Calculated properties

BEEF-vdW gives SnHfTe4 (Cmc21) (remark: doubtful: it includes the strain energy of another functional's geometry) an E_f of -0.46 eV/atom.
GGA-PBEsol predicts that BiLi3Te4 (I4/mmm) has a volume of 26.2 Å3/atom.
MACE-MPA-0 (machine-learned potential) predicts that BiBaSbB2O7 (R3) has a volume of 14.7 Å3/atom.
GGA-PBEsol predicts that CdCu2SiS4 (Ama2) has a DOS near EF (about ±0.4 eV) of 0.240 states/eV per atom.
PET-OMAD-S (machine-learned potential) predicts that Zn6BeTe7 (R3) has a lowest ω_opt(Γ) (< 0 if imaginary) of 56.23 cm⁻¹.
HSE predicts that PdPt7 (Fm-3m) (external pressure of 6 GPa) has a computed energy band gap of 0.00 eV.
PET-OMAD-S (machine-learned potential) gives PdNbSi (Pnma) (+1.2% (010) biaxial strain) an energy relative to the unstrained structure of 2.693 meV/atom and a mean biaxial stress (tension positive) of 2.321 GPa.
GGA-PBEsol gives Ru3TaO8 (R-3) a DOS near EF (about ±0.4 eV) of 0.685 states/eV per atom.
mTASK gives La3In3ZrTe8 (R-3m) (on the lattice of Y3In3ZrTe8) a DOS near EF (about ±0.4 eV) of 0.087 states/eV per atom.
HSE06+D3 predicts that C13H6F3I2N (P212121) has a volume of 14.2 Å3/atom. Measurements on C13H6F3I2N (P212121) find a volume of 13.91 Å³/atom (120 K, diffraction).
GGA-PBEsol predicts that Al2Hg2FeMn3 (Fmmm) has a volume of 14.4 Å3/atom.
r²SCAN gives NiZn2O4 (Imma) (-2.25% biaxial strain in the (010) plane, other dimensions held) a nearest-neighbor distance averaged over all atoms of 1.891 angstrom, a smallest first-neighbour distance of nickel of 1.847 angstrom and a d_max from Ni to its first coordination shell of 1.907 angstrom.
GGA-PBEsol gives Mg4Hg2SeTe5 (P3m1) a bulk modulus B0 of 39 GPa.
MS-PBEl gives AlTlPAs (I41md) an E_f of 0.04 eV/atom.
MACE-MPA-0 (machine-learned potential) predicts that Bi2FeNb6 (P-62m) (-4.5% (11-20) biaxial strain) has a volume of 18.6 Å3/atom.
GGA-PBEsol predicts that NaCaPbNbO6 (F-43m) has an E_f of -2.03 eV/atom.